Simulation summary

When a Cl dopant on an O site (Cl_O) (site 1 of 2) in ScBi₂FeO₆ (space group R3) (4.17% Cl doping) is calculated with HSEsol (remark: not the ground state), the theoretical widest gap near the Fermi level is 1.500 eV, the theoretical gap between filled and empty levels is 0.604 eV, the net spin moment of the cell is 19 μB and the largest spin moment on one atom is 3.890 μB. As measured, Si3N4 (P31c) has an optical gap of 5.6 eV (powder, diffuse reflectance edge). When α-Si3N4 (space group P31c) is calculated with GGA-PBE, the theoretical widest gap near the Fermi level is 4.827 eV and the theoretical gap between filled and empty levels is 4.827 eV. Experiment gives undoped LiInO2 (tetragonal, I41/amd) a band gap of 4.0 eV (powder, UV-vis diffuse reflectance). We ran PBEsol+D3 on a Mg dopant on a Li site (Mg_Li) in LiInO₂ (space group P4/nmm) ((001) biaxial strain ε∥ = +1.5% (ordered-cell indexing), 25% Mg) and found that its theoretical widest gap near the Fermi level is 1.311 eV and its theoretical gap between filled and empty levels is 0.000 eV. When a W dopant on a Nb site (W_Nb) in TaNbO₅ (space group P2/m) (1/4 substitution) is calculated with r2SCAN meta-GGA, the theoretical widest gap near the Fermi level is 2.180 eV and the theoretical gap between filled and empty levels is 0.000 eV. When CsRbMnF₆ (space group F4̄3m) is calculated with PBE0, the theoretical widest gap near the Fermi level is 6.042 eV, the theoretical gap between filled and empty levels is 6.042 eV and the largest spin moment on one atom is 2.511 μB. When a neutral C vacancy (site 3 of 6) in TiSiC2 (space group P3m1) (36-atom cell) is calculated with r2SCAN meta-GGA, the theoretical widest gap near the Fermi level is 1.112 eV and the theoretical gap between filled and empty levels is 0.000 eV. We ran r²SCAN+D3(BJ) on HfZrS2Se2 (space group P-3m1) and found that its theoretical widest gap near the Fermi level is 0.525 eV and its theoretical gap between filled and empty levels is 0.525 eV. When a Bi dopant on a Mg site (Bi_Mg) (site 1 of 3) in CaMg₇Si₄ (space group P4̄3m) (1/14 substitution) is calculated with r2SCAN meta-GGA, the theoretical widest gap near the Fermi level is 0.241 eV and the theoretical gap between filled and empty levels is 0.000 eV.